Calculated properties

GGA-PBE run on cobalt chromium oxide (CoCrO3) (space group R32) finished: net spin moment = 0.00 μB per atom
GGA-PBE run on SnMoO4F2 (space group Pmmm), under an applied pressure of 6 GPa finished: distance from F to its farthest first-shell neighbor = 2.033 angstrom, relative change in volume ΔV/V0 = -4.079 %
HSE06 hybrid DFT run on Li3TaO4 (trilithium tantalate) (space group I4/mmm) finished: theoretical Eg = 3.00 eV; vs expt.: Li3TaO4 (alloy, Fm-3m): band gap 4.65 eV
PET-MAD-S 1.6 (machine-learned potential) run on Al2NP (space group Pmc2_1) finished: volume = 14.8 Å3/atom
r2SCAN meta-GGA run on ScGe2TaO6 (space group Fm-3m) finished: ΔEf = -2.12 eV/atom
WC run on Cd3MgTe2Se2 (space group Pm) finished: theoretical direct band gap = 0.406 eV
PBE0 run on monoclinic indium(II) selenide finished: theoretical direct band gap = 2.324 eV; vs expt.: InSe (hexagonal layered): smallest direct gap 1.4 eV
PET-OMAD-S (machine-learned potential) run on Sn2GeSi3N8 (space group Pm), under +2.25% shear between [010] and [100] finished: total energy per atom referenced to zero strain = 0.865 meV per atom, shear stress τ = 0.874 GPa